r2SCAN meta-GGA gives VSnO4 (Cmmm) (1 + 1 superlattice) a heat of formation of -2.21 eV per atom. DFT-LDA predicts that monoclinic Cd2ZnHgS4 (Pc, No. 7) (2/2 superlattice) has a heat of formation of -0.65 eV per atom. LAK predicts that monoclinic Ta2Al3 (C2/m, No. 12) has a calculated VBM–CBM gap of 0.00 eV. EAM (force field) gives cubic TaCoNiAl (F-43m, No. 216) (1/1 superlattice) a bulk modulus B_0 of 132 GPa. r2SCAN meta-GGA gives monoclinic ordered GaP0.5Sb0.5 (Cm, No. 8) a mass density of 4.993 g cm⁻³, a mean distance to the closest neighbouring atom of 2.447 Å, a unit cell dimension a of 15.15 Å, a b-axis length of 4.084 Å, a lattice constant c of 7.073 Å and a lattice angle β of the conventional cell of 117.4 °. DFT (PBEsol) predicts that orthorhombic IrGa (Pnma, No. 62) has a mean atomic volume of 14.7 Å3/atom. Experimentally, IrGa (Pm-3m) has a volume of 13.55 Å³/atom (diffraction). MACE-MPA-0 (machine-learned potential) gives In2AsP (P4/mmm) (1 + 1 superlattice) a VRH shear modulus G of 32.14 GPa, a Hill Young's modulus E_H of 83.86 GPa, a VRH Poisson's ratio of 0.304, a polycrystalline longitudinal elastic wave velocity v_l of 4.270 km/s, a S-wave velocity of the polycrystalline material of 2.264 km/s and a Debye temperature (elastic) of 268.0 K. r2SCAN meta-GGA gives tetragonal TiFe2Al (P4/mmm, No. 123) a net magnetization of 0.16 μB per atom. When TiFe2Al (phase not stated) is measured, the saturation moment per atom is 0.0275 μB (4.2 K). N12 gives orthorhombic ordered YSi1.5Ge1.5 (Amm2, No. 38) (1/1 superlattice) a heat of formation of -0.49 eV per atom. r2SCAN meta-GGA gives hexagonal BaCuBi (P6_3/mmc, No. 194) a mean atomic volume of 30.9 Å3/atom. In the lab, BaCuBi (P63/mmc) shows a volume of 30.43 Å³/atom (diffraction). DFT (PBEsol) predicts that orthorhombic Nb2NiPtGe2 (Pmc2_1, No. 26) (1/1 superlattice) has a N(E) within ~0.4 eV of E_F of 0.623 states/eV per atom. DFT (PBEsol) gives orthorhombic Cu2GeTeSe2 (Cmc2_1, No. 36) a mean atomic volume of 22.7 Å3/atom. PET-OMat-S (machine-learned potential) gives tetragonal Zr8Co2IrPt (P422, No. 89) (1/1 superlattice) a bulk modulus B_0 of 123 GPa. r2SCAN meta-GGA gives monoclinic YScC3N6 (Cm, No. 8) (1/1 superlattice) a median of the optical transition energies of 6.707 eV. MACE-MPA-0 (machine-learned potential) gives monoclinic NiPtAu2Ag4 (Pc, No. 7) (2/2 superlattice) a mean atomic volume of 16.8 Å3/atom. r2SCAN meta-GGA predicts that hexagonal WAl5 (P6_322, No. 182) has a N(E) within ~0.4 eV of E_F of 0.173 states/eV per atom. PBEsol+DMFT gives rhombohedral Nb4Pt (R-3m, No. 166) a calculated VBM–CBM gap of 0.00 eV. mBEEF gives tetragonal MnNi2Pd2Cu3 (P4mm, No. 99) (1/1 superlattice) (remark: doubtful: it includes the strain energy of another functional's geometry) a heat of formation of -0.11 eV per atom. DFT (PBEsol) gives cubic MgTiIrZn (F-43m, No. 216) a N(E) within ~0.4 eV of E_F of 0.650 states/eV per atom. SevenNet-l3i5 (machine-learned potential) predicts that trigonal ZnPd3Cu2 (P-3m1, No. 164) has an elastic constant C11 of 229.4 GPa, an elastic constant C12 of 128.6 GPa, an elastic constant C13 of 96.72 GPa, an elastic constant C33 of 247.8 GPa, an elastic constant C44 of 24.68 GPa and a highest Γ-point phonon frequency of the simulation cell of 193.4 cm-1. PBEsol+DMFT predicts that Mn4Co2SnSi (P-4m2) (1 + 1 superlattice) has a calculated VBM–CBM gap of 0.00 eV. r2SCAN meta-GGA predicts that monoclinic La2C2N4BrCl (Pm, No. 6) (1/1 superlattice) has a mass density of 4.753 g cm⁻³, a mean distance to the closest neighbouring atom of 1.873 Å, a unit cell dimension a of 5.372 Å, a b-axis length of 4.052 Å, a lattice constant c of 7.714 Å and a lattice angle β of the conventional cell of 100.0 °. HSE06 hybrid DFT gives tetragonal Nb2CoIrSi2 (P-4m2, No. 115) (1/1 superlattice) a heat of formation of -0.73 eV per atom. PBEsol+D3 gives tetragonal Ga2SnBi2 (I4/mmm, No. 139) a N(E) within ~0.4 eV of E_F of 0.465 states/eV per atom.